Simulation summary

| Compound | Space group | Theory | Bulk modulus [GPa] | observed |
|---|---|---|---|---|
| KLaO₆Ti₂ | Fm-3m | PBE+U | 176 | - |
| AuCuSn2 | Pnnm | PET-MAD-S 1.6 (machine-learned potential) | 82 | - |
| NbVAs4 | Cm | DFT-PBE | 123 | - |
| CaCu₄Pt | P-6m2 | PET-OMAD-S (machine-learned potential) | 114 | - |
| selenium monosulfide | P4/mmm | DFT-PBEsol | 87 | - |
| AsGa₆P₅ | C2 | DFT-PBE | 74 | - |
| Cs2Ca2Br5Cl | I4/mmm | DFT-PBE | 20 | - |
| Ge₂Pd₃PtSi₂ | Pm | PET-OMat-S (machine-learned potential) | 139 | - |
| KNN | R3 | SevenNet-0+D3(BJ) (machine-learned potential) | 70 | KNaNb2O6 (alloy, Amm2): bulk modulus 120.3 GPa (98% dense, resonant ultrasound spectroscopy) |
| CdO₄S₂Zn₅ | P3m1 | SevenNet-0 (machine-learned potential) | 88 | - |
| HfTiSi4 | F222 | MACE-MPA-0 (machine-learned potential) | 154 | - |
| AgLiNb₂Te₆ | C2/m | PET-OMat-S (machine-learned potential) | 45 | - |
| AsC₄Nb₂PTa₄ | Cm | PET-OMAD-S (machine-learned potential) | 212 | - |
| Cr₃Ga₂Nb₃ | R32 | PET-OMat-S (machine-learned potential) | 163 | - |
| Au5CuSn6 | R-3 | DFT-PBEsol | 91 | - |
| Bi2PCl2I | Pmn21 | SevenNet-l3i5+D3(BJ) (machine-learned potential) | 23 | - |
| Be₂MgO₅Zn₂ | Cm | MACE-MPA-0+D3(BJ) (machine-learned potential) | 144 | - |
| thortveitite-type yttrium pyrosilicate | - | DFT-PBEsol | 145 | Y2Si2O7 (γ, P21/c): bulk modulus 112 GPa (ceramic) |
| C₂Hf₂N₃NbTi₂ | Imm2 | SevenNet-0 (machine-learned potential) | 277 | - |
| CdO₆Sn₂Zn | R3 | PBE+D3(BJ) | 139 | - |
| BaO₆SrTiZr | Pmmm | SevenNet-0 (machine-learned potential) | 160 | - |
| Al₄As₅Ga | R3m | DFT-PBE | 66 | - |
| Ag₂Pt₃ | C2/m | EAM (force field) | 230 | - |
| Ba₃Bi₄Hg₂Sr | Cm | MACE-MPA-0 (machine-learned potential) | 23 | - |